* MoOS [P4/nmm]: DFT-LDA DOS within ~0.2 eV of EF 0.564 states/eV per atom
* ordered Al₁.₅Ga₀.₅O₃ [#146], W_Al center (site 3 of 3), 1 in 12: GGA-PBEsol energy of substitution 6.76 eV
* scheelite HfGeO₄, (001) facet, 8.0 Å film: GGA-PBE IP 7.48 eV
* ordered Mg₀.₈Cd₀.₂S [#8], Liᵢ[0] center, 30-atom cell, from the pure elements: GGA-PBE formation energy 0.63 eV
* Zr₃C₂ [#167]: SevenNet-l3i5 (machine-learned potential) incompressibility 185 GPa
* ScTaAl₂ [#31], (100) facet, 7.6 Å film: GGA-PBEsol surface energy per unit area 1.56 J/m2
* InAlO₃ [#161], Ga_Al center, 1 in 8: PBE+D3(BJ) (remark: doubtful: it includes the strain energy of another functional's geometry) energy of substitution 2.88 eV
* NbW [#65], (010) facet, 6.8 Å film: GGA-PBEsol DOS within ~0.2 eV of EF 1.078 states/eV per atom
* Mo₂P₂O [#166], (0001) facet, 12.4 Å film: DFT-LDA surface energy per unit area 1.09 J/m2
* GaAlNP [#160], N_P[0] center, 52-atom cell: GGA-PBE DOS within ~0.4 eV of EF 0.147 states/eV per atom
* α-NaFeO₂ [#166], (112̄0) facet, 9.2 Å film: PET-OMat-S (machine-learned potential) (remark: not the ground state) surface energy per unit area 1.11 J/m2
* InSbTe₃ [#160], Te_In[0] center, 35-atom cell: optB88-vdW (remark: doubtful) DOS within ~0.4 eV of EF 0.283 states/eV per atom
* Hf3TiC2N2 [P4mm]: GGA-PBE C33 537.0 GPa, C44 173.6 GPa
* CuFeSe₂ [#111], Cu_Fe[0] center, 32-atom cell: GGA-PBEsol DOS within ~0.4 eV of EF 0.467 states/eV per atom, spin polarization near EF 14.20 %, cell spin magnetic moment 3.262 Bohr magnetons, maximum site-projected spin moment 2.784 Bohr magnetons
* ordered W₀.₅Mo₀.₅O₃ [#25]: HSE theoretical band gap Eg 1.24 eV
* Pb₃ZrTi₂O₉ [#25], N_O center (site 3 of 6), 1 in 18: r²SCAN theoretical largest energy gap near the Fermi level 1.056 eV, theoretical ε(lowest unoccupied) − ε(highest occupied) 0.450 eV
* CoNiSi₄ [#166], (112̄0) facet, 5.6 Å film: DFT-LDA DOS within ~0.2 eV of EF 0.562 states/eV per atom
* 2H-MoSe2 [P63/mmc], Sb substituting for Mo, under +3% of biaxial strain in the (0001) plane, 1 in 8: PET-OMat-S+D3(BJ) (machine-learned potential) energy of substitution 3.95 eV
* Sr₂TiFeO₆ [#123], Pt_Ti center, 1 in 4: DFT-LDA (remark: doubtful) cell spin magnetic moment 14.23 Bohr magnetons
* InTe, (001) surface slab, about 9 Å thick: RPBE work function Φ 4.39 eV
* α-LiBO₂: WC theoretical largest energy gap near the Fermi level 5.539 eV, theoretical ε(lowest unoccupied) − ε(highest occupied) 5.539 eV; vs experiment: optical gap = 7.56 eV (vacuum-UV transmission cutoff)
* fcc Fe [Fm-3m], (001) surface, 7.0 Å film: GGA-PBEsol (remark: not the ground state; doubtful: it includes the strain energy of another functional's geometry) surface energy per unit area 3.07 J/m2; vs experiment: Fe (γ, Fm-3m): mean surface energy = 2.1 J/m² (polycrystal)
* GaAl₂P₃ [#119], (100) facet, 3.9 Å film: PBE+D3 (remark: doubtful: it includes the strain energy of another functional's geometry) surface energy per unit area 0.89 J/m2
* ordered Sc₀.₅In₀.₅N [#59], (010) facet, 9.1 Å film: LAK theoretical minimum direct band gap 2.389 eV
* Al3PAs2 [P3m1], (11-20) surface, 5.9 Å film: GGA-PBEsol theoretical band gap Eg 0.26 eV
* ordered Ga₀.₂Al₀.₈P [#82]: GGA-PBE (remark: doubtful: it includes the strain energy of another functional's geometry) enthalpy of formation -0.59 eV atom⁻¹
* ordered W₀.₅Mo₀.₅Ge₀.₅Si₁.₅ [#99], Va_Mo[0] center, 24-atom cell: GGA-PBE DOS within ~0.4 eV of EF 0.221 states/eV per atom
* SnSiO4 [I-4], (100) surface, 7.9 Å film: HSE06@PBE IP 9.76 eV
* InGa2Al3Sb6 [C2]: GGA-PBE density ρ 4.744 g cm⁻³, mean nearest-neighbour distance 2.705 angstrom, a-axis lattice constant 14.05 angstrom, unit-cell parameter b 6.286 angstrom, unit-cell parameter c 8.902 angstrom, conventional unit cell angle β 108.4 degrees
* alpha-SnO [#129], two-dimensional structure, 1 layer: PBE+D3(BJ) IP 5.44 eV; vs experiment: SnO (P4/nmm): ionisation energy = 4.65 eV (film, p-type, measured in air, photoelectron spectroscopy in air)
* ordered PtGe₀.₅Si₀.₅ [#26], under +1% of biaxial strain in the (001) plane (on the ordered crystal's own axes): MS2 DOS within ~0.4 eV of EF 0.253 states/eV per atom
* ordered In₀.₅Ga₀.₅Se, two-dimensional structure: revPBE (remark: doubtful) EA 3.72 eV